DFT results

DFT-r2SCAN predicts that CaSn2 [#63] has a density ρ of 5.55 g/cm^3, a formation energy with respect to competing phases of 121 meV atom⁻¹, a cohesive energy of 3.30 eV atom⁻¹ and a DOS at E_F of 0.56 per eV per atom.
DFT-r2SCAN predicts that Nb3Cd [Pm-3n] has an average volume per atom of 18.4 Å³/atom.
r2SCAN+rVV10 predicts that rhombohedral calcium uranate has a net spin moment of 0.00 μB/atom.
r2SCAN, of the electrons alone, at long wavelengths gives ordered Sr0.75Ca0.25F2 [#221] an optical index n of 1.473 and a n_max − n_min of 0.000.
r2SCAN+D4 predicts that Nb2TeO7 [#14] has a static dielectric constant ε_0 of 37.6.
Boltzmann equation in r2SCAN predicts that delafossite YCuO2 [#166] (temperature: 300) has a directionally averaged lattice contribution to the thermal conductivity at 300 K (DFT, r2SCAN) of 19.6 W/(m·K), a κ_lat along the lowest-conductivity axis (T = 300 K, BTE, r²SCAN) of 18.20 W/(m·K), a max/min LTC anisotropy at 300 K (DFT-r2SCAN + BTE) of 1.22, a mean relative phonon linewidth at 300 K (BTE, r2SCAN) of 1.8 % and a relative coherence contribution to the lattice thermal conductivity at 300 K (BTE, r2SCAN) of 1 %.
Experimentally, K3Bi (P63/mmc) has a formation enthalpy of -226.4 kJ/mol. r2SCAN+rVV10 predicts that hexagonal potassium bismuthide [#194] has an enthalpy of formation of -0.51 eV atom⁻¹.
r2SCAN, of the electrons alone, at long wavelengths predicts that RbTaWO6 [#74] has a n_max − n_min of 0.059 and an optical index n of 2.163.
the Bethe-Salpeter equation (on r2SCAN's bands) gives Ruddlesden-Popper Ca3Ti2O7 (gap: G0W0) a Bethe-Salpeter binding energy E_b of the first singlet exciton of 0.519 eV, a splitting between the lowest singlet and the lowest bright exciton of 102 meV, an E(first non-dark singlet) − E(S_1) of 34 meV, a total oscillator strength of the lowest bright exciton of 0.20 per nm³, a f_osc (first bright exciton, optimal polarization) of 0.6 per nm³ and an exciton singlet–triplet splitting of 16.3 meV.
DFT-r2SCAN predicts that LuRh3O6 [C2/m] (temperature: 300) has a LTC in the direction of easiest heat flow at 300 K from the phonon Boltzmann equation at the r2SCAN level of 28.64 W/(m·K), a lattice contribution to the thermal conductivity at 300 K (directional average, single isotope per element, r2SCAN + BTE) of 18.68 W/(m·K), a proportion of heat-carrying phonon scattering due to four-phonon interactions in an r2SCAN BTE calculation at 300 K of 4 % and a MFP below which phonons contribute 50% of κ_lat at 300 K (r²SCAN, BTE) of 27.1 nm.
DFT-r2SCAN predicts that Re2Be [#194] has a density ρ of 16.21 g/cm^3, a cohesive energy of 6.26 eV atom⁻¹ and a DOS at E_F of 0.31 per eV per atom.
the Bethe-Salpeter equation (on r2SCAN's bands) gives farringtonite Mg3(PO4)2 [P21/c] (gap: G0W0) a Bethe-Salpeter binding energy E_b of the first singlet exciton of 1.116 eV, a splitting between the lowest singlet and the lowest bright exciton of 523 meV, an E(first non-dark singlet) − E(S_1) of 159 meV, a total oscillator strength of the lowest bright exciton of 0.12 per nm³, a f_osc (first bright exciton, optimal polarization) of 0.3 per nm³ and an exciton singlet–triplet splitting of 135.8 meV.
DFT-r2SCAN gives WFeP2 [#194] a net spin moment of 0.00 μB/atom.
DD-r2SCANH with spin-orbit coupling predicts that Li2LuON [#156] has a difference between the lowest direct and fundamental band gaps (E_dir − E_g) in DD-r2SCANH of 0.54 eV.
As measured, MgNH (P6/m) has a volume of 11.87 Å³/atom (300 K, diffraction). rev-vdW-DF2 predicts that MgNH [P4/nmm] has an average volume per atom of 11.2 Å³/atom.
the Bethe-Salpeter equation (on r2SCAN's bands) predicts that Na2TiO3 [P21/c] (gap: G0W0) has a Bethe-Salpeter binding energy E_b of the first singlet exciton of 1.980 eV, a splitting between the lowest singlet and the lowest bright exciton of 0.000 meV, an E(first non-dark singlet) − E(S_1) of 0.000 meV, a total oscillator strength of the lowest bright exciton of 0.11 per nm³, a f_osc (first bright exciton, optimal polarization) of 0.3 per nm³ and an exciton singlet–triplet splitting of 59.6 meV.
r2SCAN+rVV10 predicts that BaCd3Te4 [P3121] has an average volume per atom of 36.5 Å³/atom.
DFT-r2SCAN gives Hf4Nb5H7 [#107] an enthalpy of formation of -0.26 eV atom⁻¹.
As measured, BaBr2 (Pnma) has a volume of 33.90 Å³/atom (diffraction). DFT-r2SCAN predicts that BaBr2 (barium bromide) [#29] has an average volume per atom of 39.5 Å³/atom.
r2SCAN+rVV10 gives CsBaAs [#194] a density ρ of 5.35 g/cm^3 and a cohesive energy of 3.01 eV atom⁻¹.
DFT-HSE06 gives MoTeSO8 [P3m1] a calculated smallest direct band-gap energy E_g,dir of 2.76 eV.
DFT-r2SCAN predicts that LuSBr [Pmmn] has a calculated Kane energy E_P of the lowest direct interband transition of 0.00 eV.
DFT-r2SCAN predicts that W3Be2B2 [#71] has a net spin moment of 0.00 μB/atom.
DFT-r2SCAN gives GaGe2Sb [R3m] a calculated band-gap energy of 0.00 eV.